First-principles data

MnB4 (Immm), -2.4% biaxial strain in the (100) plane / PET-OMat-S (machine-learned potential) / volume per atom 7 Å3/atom; vs experimental value: unstrained MnB4 (C2/m): volume = 7.33 Å³/atom (diffraction)
BaGePd<sub>3</sub> (Imma) / vdW-DF-cx / computed VBM–CBM gap 0.0 eV
Ag<sub>2</sub>S<sub>3</sub>Si (P2<sub>1</sub>/c), ε_[010] = +3%, uniaxial / DFT-PBEsol / volume per atom 21 Å3/atom
GeNbRu (P-6m2) / WC / Debye temperature from elastic constants 410.9 K